Calculations on berndtite (stannic sulfide) in P-3m1, no. 164 with PBE+D3(BJ) yield a mean electron effective mass of 0.39 m_e.

With DFT-PBEsol, we obtain for the (001) surface of FeMoSi2 in P21 (9.4 Å film) a mean distance to the nearest neighbour of 2.354 Å, a distance between the film's outermost nuclei of 8.012 Å and a shortest distance between two atoms of 2.284 Å.

Calculations on the (110) surface of rock-salt NaBr in Fm-3m (4.3 Å film) with SCAN yield an electron affinity of 1.92 eV. As measured, NaBr (Fm-3m) has an electron affinity of 0.4 eV (experimental parameter quoted from the review by Poole et al.).

Calculations on a neutral Sn vacancy in antiperovskite Ca3SnO in Pm-3m (35-atom cell, from the pure elements) with DFT-PBEsol yield a formation energy of 4.18 eV.

With DFT (LDA), we obtain for B3 aluminium arsenide(110) surface (8.1 Å film) a calculated smallest direct gap of 1.610 eV. In experiments on bulk AlAs (cubic, F-43m), the smallest direct gap is 2.95 eV.

With revPBE, we obtain for Y-site Zr in YScF6 in Fm-3m, no. 225 (1 in 4) (remark: doubtful: it includes the strain energy of another functional's geometry) a substitution energy of 3.31 eV.

Calculations on a freestanding sheet of Al3GaTe2SeS with revPBE+D3 (remark: doubtful) yield an electron affinity of 3.23 eV.

Calculations on a freestanding sheet of BiSb3S3Te3 in Cm, no. 8 (1 layer) with HSE06@PBE (remark: doubtful) yield an ionization energy of 5.55 eV.

Calculations on a neutral Si vacancy in Co3NiGeSi3 in R3, no. 146 (32-atom cell, from the pure elements) with DFT-PBEsol yield a formation energy of 1.44 eV.

With DFT-PBEsol, we obtain for a neutral Au vacancy (next to 6 Ag and 6 Au) in Ag3Au5 in I4/mmm, no. 139 (32-atom cell, Au-rich) a formation energy of 0.94 eV.

With DFT (LDA), we obtain for MnGaGe in P4/nmm, no. 129 a net magnetic moment of 0.58 μB/atom. In the lab, it shows a saturation moment per atom of 0.5533 μB (4.2 K, saturation magnetization).

Calculations on a neutral O vacancy (next to 1 Ti) in tetragonal barium titanium oxide (30-atom cell, from the pure elements) with DFT-PBE yield a formation energy of 5.30 eV.

Calculations on Al2PAs(11-20) surface in P3m1, no. 156 (9.9 Å film) with DFT-PBE yield a calculated band gap of 1.67 eV.

With DFT-r2SCAN, we obtain for rock salt silver monobromide(001) surface in Fm-3m, no. 225 (14.6 Å film) (remark: doubtful: it includes the strain energy of another functional's geometry) a surface energy of 0.22 J/m2.

Calculations on gallium monosulfide in R-3m, no. 166 with PBEsol+D3(BJ) yield a volume of 20.7 Å³/atom. When GaS (P63/mmc) is measured, the volume is 21.57 Å³/atom (diffraction).

Calculations on In2Al3Sb5(11-20) surface in R3m, no. 160 (6.7 Å film) with DFT-PBEsol yield a surface energy of 0.55 J/m2.